## KCdI3 (Pm-3m), at 6 GPa
r2SCAN meta-GGA results
minimum optical phonon frequency ω_min at the Γ point (imaginary modes negative): 10.50 cm⁻¹

## BiVO4 (Cmmm)
GGA-PBE results
remark: doubtful: the gap is so narrow that the bands may be crossed or inverted
computed direct gap Eg,dir: 0.108 eV

## TiHf2NbO8 (P2), +1.5% [010] uniaxial strain
MACE-MPA-0 (machine-learned potential) results
elastic strain energy: 1.080 meV atom⁻¹
axial stress under uniaxial loading (tensile positive): 1.774 GPa

## TiS2 (P-3m1)
optB88-vdW results
cell volume per atom: 19.6 Å³ per atom
experiment: volume = 19.14 Å³/atom (diffraction)